PBE+D3(BJ) run on Hf₃TiSe₈ [#12], +3% shear deformation between [100] and [010] finished: electronic density of states near the Fermi level (within about 0.4 eV) = 0.184 states/eV per atom, strain energy per atom = 0.990 meV/atom, stress in shear = 0.464 GPa
HSE06 run on MgIn₂SiO₆ [#187] finished: theoretical band gap = 1.49 eV
GW (G0W0@PBE) run on Pb₂HfTiO₆ [#160] finished: theoretical direct band gap = 3.962 eV
PET-OMAD-S (machine-learned potential) run on Pt3PdGeSi3 [Pm] finished: volume = 15.1 Å³/atom
PET-OMat-S (machine-learned potential) run on V₄Ni₄SnSi₃ [#215] (remark: without LO-TO splitting) finished: maximum zone-center phonon frequency (no LO-TO splitting) = 360 1/cm
PBEsol run on PtAuNi₂Si₄ [#6] finished: electronic density of states near the Fermi level (within about 0.2 eV) = 0.384 states/eV per atom
rigid-ion Morse (force field) run on ZnSnO₃ [#155] finished: elastic stiffness coefficient c44 = 74.55 GPa, Poisson's ratio (Hill) = 0.296, polycrystalline P-wave velocity = 6.141 km s⁻¹, transverse elastic wave velocity in the polycrystal = 3.307 km s⁻¹, elastic Debye temperature θD = 492.1 K
r2SCAN run on LuF₃ [#164], -3.6% strain along [0001], no Poisson relaxation finished: strain energy per atom = 20.60 meV/atom, axial stress under uniaxial loading (tensile positive) = -14.04 GPa
PBEsol run on Nb₃CrN₄ [#44], (010) in-plane biaxial strain of -1.5% finished: maximum first-shell bond length around niobium = 2.236 Å, strain perpendicular to the (010) plane = 0.644 %
TPSS run on CsRbAgSbCl6 [F-43m] finished: average electron effective mass = 0.36 m_0
PBEsol run on NaAlTe₂ [#140], (001) in-plane biaxial strain of -0.5% finished: strain energy per atom = 0.373 meV/atom, average in-plane stress (tensile positive) = -0.282 GPa
r2SCAN run on GaB₂N₂P [#38] finished: theoretical direct band gap = 1.284 eV
LDA run on LaPbAlTiO₆ [#131], (001) in-plane biaxial strain of -3% finished: reciprocal of the direction-averaged inverse hole effective mass = 0.692 m_0
MACE-MPA-0 (machine-learned potential) run on rock-salt HfN finished: formation energy from the elements = -1.82 eV per atom; vs measured: formation enthalpy = -88.2 kcal/mol (B1, 298 K)
PBE run on YScAlN₃ [#44] finished: reciprocal of the direction-averaged inverse hole effective mass = 0.419 m_0
PBEsol run on In₂VPO₈ [#38] finished: average electron effective mass = 0.52 m_0
PBEsol run on HCoO2 [P-1], on the lattice of HFeO2 finished: average distance from each atom to its closest neighbor = 1.586 Å, Co-site bond length averaged over the 6 nearest neighbours = 1.968 Å
rev-vdW-DF2 run on Al3B5N8 [Pmm2] finished: volume = 10.8 Å³/atom
PBE run on PtAgCu₄ [#6] finished: formation energy from the elements = -0.02 eV per atom
PBE run on SrAu₅ [#191], -0.75% uniaxial deformation along [0001] finished: a-axis length = 5.709 Å, unit-cell parameter c = 4.646 Å, ρ_calc = 13.58 g/cc, average distance from each atom to its closest neighbor = 2.923 Å, shortest Sr–neighbor distance in the first coordination shell = 3.296 Å, maximum first-shell bond length around strontium = 3.680 Å; vs measured: unstrained SrAu5 (P6/mmm): a = 5.627, c = 4.616 Å (diffraction)
rev-vdW-DF2 run on PbMnTiO₄ [#107] finished: maximum local spin moment = 2.976 μB
vdW-DF-C09 run on BaSrTi2O6 [Pm], at 1.5 GPa (remark: doubtful) finished: reciprocal of the direction-averaged inverse hole effective mass = 1.119 m_0
LDA run on Al₂PAs [#115] finished: elastic Debye temperature θD = 458.1 K
r²SCAN+D3(BJ) run on CdAl2O4 [Fd-3m], on the lattice of ZnAl2O4 (remark: doubtful) finished: reciprocal of the direction-averaged inverse hole effective mass = 0.791 m_0
LDA run on CuBrCl [#44] finished: electronic density of states near the Fermi level (within about 0.4 eV) = 0.725 states/eV per atom, maximum local spin moment = 0.000 μB
r²SCAN+D3(BJ) run on W₂Sn₂S₇Se [#6] finished: electronic density of states near the Fermi level (within about 0.4 eV) = 0.289 states/eV per atom
PBE+U run on Li₂Mn₆HgO₁₂ [#147] finished: theoretical Eg sampled on the k-grid (possibly larger than the full-zone gap, set to 0 when less than 0.1 eV) = 0.00 eV
PBEsol run on Ga₆AlP₃As₄ [#160], (0001) in-plane biaxial strain of -1% finished: volume = 21.2 Å³/atom
LDA run on In3P2As [I-4m2] finished: elastic Debye temperature θD = 279.0 K
LDA run on Sn₄SiC₃ [#25], under 1.5 GPa pressure finished: electronic density of states near the Fermi level (within about 0.2 eV) = 0.351 states/eV per atom
PBE+D3(BJ) run on NbW₃S₃Se₅ [#8], -0.5% uniaxial deformation along [001] (remark: doubtful) finished: electronic density of states near the Fermi level (within about 0.4 eV) = 0.269 states/eV per atom
PBE run on BiAlO₃ [#160], +0.75% uniaxial deformation along [112̄0] finished: theoretical direct band gap = 2.950 eV